formula & symmetry & system & theory & remark & volume per atom [Å3/atom] & observed \\
\hline
monoclinic ordered CsAuTe$_{0.5}$Se$_{2.5}$ & C2 & - & r²SCAN & - & 34.2 & - \\
LaSF & P63/mmc & - & PET-MAD-S 1.6 (machine-learned potential) & - & 19.5 & LaSF (P4/nmm): volume = 18.96 Å³/atom (diffraction) \\
fcc Ir & - & +0.8% (111) biaxial strain & PET-OMAD-S (machine-learned potential) & - & 14.2 & unstrained Ir (Fm-3m): volume = 14.15 Å³/atom (diffraction) \\
tetragonal ordered Cd$_{0.8}$Zn$_{0.2}$Se$_{0.2}$Te$_{0.8}$ & I$\bar{4}$m2 & - & DFT-LDA & - & 30.7 & - \\
monoclinic ordered Ba$_{0.5}$Sr$_{0.5}$YSe$_{3}$ & Cm & - & MACE-MPA-0+D3(BJ) (machine-learned potential) & doubtful: it relaxed to a cell whose proportions differ from the given one's by over 8% & 30.6 & - \\
rhombohedral SrPdH$_{2}$ & R$\bar{3}$m & - & PET-OMat-S (machine-learned potential) & - & 17.6 & - \\
cubic AuAl & Pm$\bar{3}$m & - & optB88-vdW & - & 16.8 & - \\
cubic Tl$_{3}$VSe$_{4}$ & I$\bar{4}$3m & - & r2SCAN+SOC & - & 29.7 & - \\
MgPb3S3Se & R3m & - & PET-MAD-S 1.6 (machine-learned potential) & - & 25.0 & - \\
orthorhombic KAg$_{2}$ & Imma & - & HSE & - & 28.2 & - \\
monoclinic AlNb$_{2}$W$_{3}$ & P2/m & - & PET-MAD-S 1.6 (machine-learned potential) & - & 16.3 & - \\
orthorhombic Sc$_{2}$AgGa$_{3}$ & Pmm2 & under 8 GPa & BLYP & - & 17.6 & - \\
monoclinic VSeBr & P2$_{1}$/m & - & rVV10 & - & 23.5 & - \\
NbRu2 & P-6m2 & - & DFT-LDA & - & 14.4 & - \\
hexagonal TiMo$_{4}$AlC$_{2}$ & P$\bar{6}$m2 & - & TM & - & 13.4 & - \\
Hf3MoSi2 & Cmmm & - & GGA-PBEsol & - & 17.0 & - \\
tetragonal LaZr$_{2}$Ir$_{2}$ & I4/mmm & under 1 GPa & HSE & - & 22.5 & - \\
Sr3VAsO8 & R3m & - & r²SCAN & - & 14.0 & - \\
rhombohedral Cu$_{2}$Ga$_{2}$O$_{5}$ & R3m & - & PBEsol+U & - & 10.8 & - \\
monoclinic ScSb$_{2}$Se$_{2}$S$_{2}$Br & C2/m & - & r²SCAN & - & 26.0 & - \\
ZrNbAl4 & P6/mmm & - & SevenNet-0 (machine-learned potential) & - & 17.4 & - \\
trigonal InAl$_{5}$As$_{3}$Sb$_{3}$ & P3m1 & - & LAK & - & 28.2 & - \\
tetragonal BaO2 & I4/mmm & -0.75% uniaxial strain along [110] & HSE & - & 16.5 & unstrained BaO2 (I4/mmm): volume = 16.52 Å³/atom (diffraction) \\
SiGe & P-4m2 & +1% uniaxial strain along [100] & r²SCAN & - & 21.5 & - \\